## hcp gold in P63/mmc
PBE results
calculated density: 17.93 g/cm³
lattice parameter a: 2.943 Å
c: 4.863 Å
experiment: a = 2.9, c = 4.88 Å (diffraction); Au (native gold, Fm-3m): density = 19.3 g/cm³

## rock-salt NaBr in Fm-3m
r²SCAN results
V/N: 26.1 Å^3/atom
experiment: volume = 26.64 Å³/atom (diffraction)

## orthorhombic Cs2PbO3 in Cmc21, pressurized to 1 GPa
HSE06@PBE results
calculated lowest direct bandgap: 3.074 eV

## MoTi7N8 in P2/m
PET-OMAD-S (machine-learned potential) results
K_0: 283 GPa